Simulation summary

CdZn2SeTe2 (space group Cm), on the lattice of CdZn2STe2 by DFT-PBEsol → lowest zone-center optical phonon frequency (negative if imaginary) 37.22 cm⁻¹
LuTa3O9 (space group P2_1/m), -2.25% biaxial strain in the (100) plane by DFT-r2SCAN (remark: doubtful) → harmonic mean of the directional hole effective masses 1.785 mₑ
L12 Ag3In by WC → mean carrier speed at the Fermi energy 12.26 10⁵ m/s, Hill shear modulus 26.74 GPa, isotropic Young's modulus in the Voigt–Reuss–Hill (VRH) scheme 73.89 GPa, C11 117.8 GPa, C12 97.23 GPa, C44 49.53 GPa [observed: Ag3In (alloy, P63/mmc): Young's modulus = 82.3 GPa (303 K, nanoindentation)]
K2AuAs (space group Cmcm), -1% biaxial strain in the (001) plane by DFT-PBEsol (remark: doubtful) → harmonic mean of the directional hole effective masses 1.258 mₑ
strontium iodide (SrI2) (space group Fm-3m) by PBE+D3(BJ) → effective mass of electrons 0.53 mₑ
Al6PAs2Sb3 (space group P3m1), +2.25% biaxial strain in the (0001) plane by PBE0 → theoretical lowest direct bandgap 1.671 eV
In2Ga5P7 (space group R3m), +0.75% biaxial strain in the (0001) plane by DFT-PBE → effective mass of electrons 0.08 mₑ
body-centered tetragonal indium, at 2 GPa by PET-OMAD-S (machine-learned potential) (remark: doubtful: it relaxed to a cell whose proportions differ from the given one's by over 8%) → atomic volume 25 Å3/atom [observed: In (I4/mmm) at ambient pressure: volume = 26.14 Å³/atom (diffraction)]